First-principles data

Task: estimate the DFT-PBE result for rutile-type ZrO2 in P42/mnm.
Answer: E$_f$ -3.4 eV atom⁻¹
In experiments on ZrO2 (baddeleyite, P21/c), the formation enthalpy is -1100.6 kJ/mol.

Task: estimate the DFT-r2SCAN result for monoclinic Sn$_2$Pb$_2$Si$_4$C$_5$Ge$_3$ in Pm, #6.
Answer: E$_f$ 0.6 eV atom⁻¹

Task: estimate the PET-OMAD-S (machine-learned potential) result for orthorhombic Ti$_2$Zn$_3$Rh$_3$ in Fmmm, #69.
Answer: E$_f$ -0.5 eV atom⁻¹

Task: estimate the rSCAN result for monoclinic SnGe$_3$SSe$_3$ in Pm, #6 (remark: doubtful: it includes the strain energy of another functional's geometry).
Answer: E$_f$ -0.3 eV atom⁻¹

Task: estimate the vdW-DF-cx result for W2GeSi3 in Aem2 (remark: doubtful: it includes the strain energy of another functional's geometry).
Answer: E$_f$ -0.3 eV atom⁻¹

Task: estimate the MACE-MPA-0 (machine-learned potential) result for CdHgSeTe in R3m.
Answer: E$_f$ -0.4 eV atom⁻¹

Task: estimate the r2SCAN+D3(BJ)-ATM result for monoclinic Mg$_6$GaAl$_3$O$_{12}$ in Cm, #8 (remark: doubtful: it includes the strain energy of another functional's geometry).
Answer: E$_f$ -2.9 eV atom⁻¹

Task: estimate the SevenNet-l3i5+D3(BJ) (machine-learned potential) result for a two-dimensional (2D) nanosheet of trigonal Zn$_2$PBr in P3m1, #156 (1 ML).
Answer: E$_f$ -0.4 eV atom⁻¹

Task: estimate the DFT-PBE result for rhombohedral MgGeSn$_2$O$_6$ in R3, #146.
Answer: E$_f$ -1.7 eV atom⁻¹

Q: What does r2SCAN+rVV10 give for trigonal Ge$_2$Sc$_2$Se$_5$ in P$\bar{3}$m1, #164 (remark: doubtful: it includes the strain energy of another functional's geometry)?
A: The E$_f$ is -1.1 eV atom⁻¹.

Task: estimate the DFT-PBEsol result for trigonal PbAs$_2$O$_6$ in P$\bar{3}$1m, #162 (remark: doubtful: it includes the strain energy of another functional's geometry).
Answer: E$_f$ -1.3 eV atom⁻¹

Q: What does SCAN give for Mg8ZnCdO10 in C2/m (remark: doubtful: it includes the strain energy of another functional's geometry)?
A: The E$_f$ is -2.7 eV atom⁻¹.

Q: What does DFT (LDA) give for monoclinic ordered AlP$_{0.5}$As$_{0.5}$ in Cm, #8 (remark: doubtful: it includes the strain energy of another functional's geometry)?
A: The E$_f$ is -0.5 eV atom⁻¹.

Q: What does rev-vdW-DF2 give for monoclinic Sn$_2$Ge$_2$S$_3$Te in Pm, #6?
A: The E$_f$ is -0.4 eV atom⁻¹.

Task: estimate the DFT-r2SCAN result for WTeS in C2/m (remark: doubtful: it includes the strain energy of another functional's geometry).
Answer: E$_f$ -0.5 eV atom⁻¹

Q: What does PET-OMat-S (machine-learned potential) give for monoclinic CaGa$_2$C$_2$ in P2/m, #10?
A: The E$_f$ is 0.5 eV atom⁻¹.

Task: estimate the DFT-PBEsol result for ε-Ti$_2$N.
Answer: E$_f$ -1.5 eV atom⁻¹
As measured, Ti2N (P42/mnm) has a formation enthalpy of -397.4 kJ/mol (handbook value quoted as experimental).

Q: What does PET-OMat-S (machine-learned potential) give for orthorhombic FeCoNi in Imm2, #44?
A: The E$_f$ is 0.0 eV atom⁻¹.

Q: What does DFT-r2SCAN give for orthorhombic Th$_3$Co$_3$Sn$_2$Pb in Amm2, #38?
A: The E$_f$ is -0.4 eV atom⁻¹.

Q: What does PBE+rVV10L give for TaGe2 in P6222 (remark: doubtful: it includes the strain energy of another functional's geometry)?
A: The E$_f$ is -0.3 eV atom⁻¹.

Q: What does PBE+D3(BJ) give for InGaSb2 in P3m1 (remark: doubtful: it includes the strain energy of another functional's geometry)?
A: The E$_f$ is 0.0 eV atom⁻¹.

Task: estimate the PET-MAD-S 1.6+D3(BJ) (machine-learned potential) result for rhombohedral InTe in R3m, #160.
Answer: E$_f$ -0.5 eV atom⁻¹
Experimentally, InTe (I4/mcm) has a formation enthalpy of -17.2 kcal/mol (298 K).

Q: What does optB88-vdW give for monoclinic Ca$_2$CdC$_3$N$_6$ in C2/m, #12 (remark: doubtful: it includes the strain energy of another functional's geometry)?
A: The E$_f$ is -0.7 eV atom⁻¹.

Task: estimate the DFT-PBE result for orthorhombic Ta$_3$NbSe$_{16}$I$_2$ in F222, #22 (remark: doubtful: it includes the strain energy of another functional's geometry).
Answer: E$_f$ -0.5 eV atom⁻¹